TaW2N3 (Amm2) | MACE-MPA-0 (machine-learned potential) | bulk modulus 464 GPa
tetragonal NbWO₅ (I4mm, no. 107), pressurized to 6 GPa | PBE | volume 17.8 Å³/atom
TiO2(B) (C2/m) | Buckingham (force field) | volume 11.9 Å³/atom [measured: TiO2 (P42/mnm): volume = 10.38 Å³/atom (diffraction)]
trigonal CdCuS₂ (P3m1, no. 156) | PET-OMat-S (machine-learned potential) | bulk modulus 62 GPa
tetragonal SiIn (I-4m2, no. 119) | PET-OMat-S (machine-learned potential) | volume 21.6 Å³/atom
cadmium tin diphosphide chalcopyrite | PET-OMAD-S (machine-learned potential) | bulk modulus 61 GPa
orthorhombic PtAgCuIn (Pmmm, no. 47), fixed PtAgCuAl cell | PBE | mean distance to the nearest neighbour 2.665 Å | mean distance from the In site to its 12 nearest neighbours 2.764 Å
orthorhombic BaSrZrTiO₆ (Pmm2, no. 25) | HSE06 | calculated smallest direct gap 3.972 eV
monoclinic Co₂Ni₂GeSi₃ (Pm, no. 6), uniaxial strain ε = -2% along [001] | PBEsol | lattice constant a 5.199 Å | lattice constant b 3.219 Å | lattice constant c 5.672 Å | density 6.861 g/cm³ | mean distance to the nearest neighbour 2.265 Å | shortest distance from Si to its first shell of neighbours 2.237 Å
rhombohedral ReFePt₄Ga₂ (R-3m, no. 166) | PET-OMat-S (machine-learned potential) | formation energy -0.07 eV/atom
SrTiO3 (Amm2) | PBE | density 4.941 g/cm³ | mean distance to the nearest neighbour 2.062 Å | lattice constant a 3.930 Å | lattice constant b 5.592 Å | lattice constant c 5.612 Å | mean distance from the Sr site to its 12 nearest neighbours 2.795 Å [measured: SrTiO3 (Pm-3m): density = 5.123 g/cm³ (298 K)]
hexagonal LiNbNCl (P-6m2, no. 187) | optB86b-vdW | density of states within about 0.2 eV of the Fermi level 0.548 states/eV per atom
monoclinic ordered GaP₀.₅As₀.₅ (Cm, no. 8) | PBEsol | lattice constant a 14.56 Å | lattice constant b 3.912 Å | lattice constant c 9.339 Å | density 4.778 g/cm³ | mean distance to the nearest neighbour 2.378 Å | β of the conventional cell 105.9 °
KCo2In9 (P6/mmm) | optB86b-vdW | density of states within about 0.4 eV of the Fermi level 0.389 states/eV per atom
tetragonal Zn₄GeSi₃N₈ (P-4, no. 81), biaxially strained by -0.8% in the (110) plane | PET-OMAD-S (machine-learned potential) | energy relative to the unstrained cell 1.713 meV/atom | mean in-plane stress, positive in tension -3.291 GPa
triclinic SbAsP₂ (P1, no. 1), [010], [100] shear strain component = +4.5% | MACE-MPA-0+D3(BJ) (machine-learned potential) | lowest optical phonon at the zone centre (negative if imaginary) 77.20 cm⁻¹